We ran r2SCAN on hexagonal Fe5Si3 [P63/mcm] and found that its volume is 11.4 Å³/atom. As measured, Fe5Si3 (P63/mcm) has a volume of 11.58 Å³/atom (diffraction). We ran r2SCAN on ullmannite-type PdSbS and found that its shear modulus is 37 GPa and its Young's modulus is 98 GPa. When AgSnF6 [P-1] is calculated with HSE06, the calculated least direct gap is 2.82 eV. When monoclinic Mn2TiSe4 [Cm] is calculated with r2SCAN, the energy of formation is -1.05 eV/atom. When orthorhombic Y12Cu5Bi [Immm] is calculated with r2SCAN, the net moment is 0.00 μB/atom. When Zn3MnS4 [P3m1] is calculated with r2SCAN, the net moment is 0.00 μB/atom. When orthorhombic Ca2RuH4 [Cmcm] is calculated with r2SCAN, the net moment is 0.00 μB/atom. When orthorhombic Hg4Te3Se [Pmn21] is calculated with HSE06, the bulk modulus in HSE06 is 42 GPa, the shear modulus in HSE06 is 15 GPa and the Young's modulus in HSE06 is 40 GPa. We ran HSE06 on murdochite-type Ni6MnO8 [Fm-3m] and found that its calculated least direct gap is 3.87 eV, its density is 6.17 g/cm³ and its energy above competing phases is -7 meV/atom. We ran r2SCAN on Sr3AsP2 [P-62m] and found that its calculated band gap is 0.70 eV. We ran r2SCAN on tetragonal TiMnSb [P4/nmm] and found that its shear modulus is 42 GPa and its Young's modulus is 110 GPa. We ran r2SCAN on the (211) surface of Li6O(AsO4)Br [F-43m] and found that its surface energy is 0.74 J/m2. When orthorhombic ZnSiN2 [Pna21] is calculated with HSE06, the calculated least direct gap is 5.16 eV. We ran HSE06 on anduoite (ruthenium diarsenide) and found that its calculated band gap is 0.96 eV. When it is measured, the band gap is 0.69 eV (powder, temperature-dependent resistivity). When monoclinic potassium hydrogen carbonate (KHCO3) [P21/c] is calculated with HSE06, the calculated band gap is 7.20 eV. We ran r2SCAN on cubic Sr2ZrTiO6 [Fm-3m] and found that its energy of formation is -3.50 eV/atom.